1. WMoN2 (space group No. 107), (110) facet, 4.0 Å thick film: DFT (PBE) surface energy per unit area 1.48 J/m²
2. tetragonal Heusler FeRh2Sb, (100) facet, 8.1 Å thick film: MACE-MPA-0 (machine-learned potential) surface energy per unit area 1.46 J/m²
3. Pb2SSe (space group P4/mmm), (110) surface, 11.9 Å film: DFT-LDA calculated energy band gap 0.88 eV; vs experiment: bulk PbS0.5Se0.5 (alloy, Fm-3m): band gap = 0.33 eV (300 K)
4. CdAlInO4 (space group Imma): DFT (PBE) formation energy from the elements -1.91 eV atom⁻¹
5. WMo3S8 (space group No. 8), 2D sheet, 1-layer: DFT-LDA valence band maximum below the vacuum level 6.14 eV
6. RbCuBr3 (space group No. 60), (010) facet, 18.3 Å thick film: r2SCAN meta-GGA (remark: not the ground state) net magnetization 0.20 μ_B/atom
7. Ni2CuAl3 (space group No. 65), (010) facet, 18.4 Å thick film: DFT (PBE) D(E) averaged from about 0.2 eV below to about 0.2 eV above EF 0.339 states/eV per atom
8. CuSn4 (space group No. 68): DFT (PBE) formation energy from the elements 0.03 eV atom⁻¹
9. WVO4 (space group No. 65), (010) facet, 3.4 Å thick film: DFT (PBE) net magnetization 0.43 μ_B/atom
10. Fe2CoPd (space group No. 123): EAM (force field) mean atomic volume 12.4 A^3/atom
11. W2ReS5Se, 2D sheet: MACE-MPA-0 (machine-learned potential) formation energy from the elements -0.64 eV atom⁻¹
12. tin antimonide (SnSb) (space group No. 53), (100) facet, 9.0 Å thick film: DFT (PBEsol) calculated energy band gap 0.00 eV; vs experiment: bulk SnSb (alloy, R-3m): band gap = 0 eV (metallic, no gap)